How well do first-principles methods describe MnSO4·H2O (C2/c)?

Curie-Weiss temperature. Calculations give -25 K with r2SCAN+U. Experiment gives -26 K (powder, magnetic susceptibility).

Volume. Calculations give 10.72 Å³/atom with r2SCAN+U and 10.43 Å³/atom with r2SCAN+U+rVV10. Experiment gives 10.59 Å³/atom (diffraction).

Néel temperature. Calculations give 15 K with r2SCAN+U. Measurements give 15.8 K and 16 K (magnetic susceptibility).

Density. Calculations give 2.91 g/cm³ with r2SCAN+U and 2.99 g/cm³ with r2SCAN+U+rVV10. Experiment gives 2.95 g/cm³ (monoclinic, 298 K), 2.942 g/cm³ (monoclinic, kieserite type, X-ray density) and 2.96 g/cm³ (monoclinic, kieserite type, X-ray density).

Formation energy. Calculations give -1.601 eV/atom with r2SCAN+U+rVV10 and -1.616 eV/atom with r2SCAN+U. Experiment gives -329.2 kcal/mol for MnSO4(H2O), or -1.586 eV/atom (formation enthalpy, 298 K, solution calorimetry), -1375 kJ/mol for MnSO4(H2O)1, or -1.583 eV/atom (formation enthalpy, szmikite, 298.15 K) and -1376 kJ/mol for MnH2SO5, or -1.585 eV/atom (formation enthalpy, 298.15 K, compiled experimental value).